DFT results

Compound & Space group & experiment & Functional & Mean atomic volume [Å^3/atom] \\
\hline
PdNiSi & P4/nmm & - & BEEF-vdW & 13.0 \\
MnCo2Sn & Fm-3m & volume 13.57 Å³/atom (diffraction) & PET-OMat-S (machine-learned potential) & 13.4 \\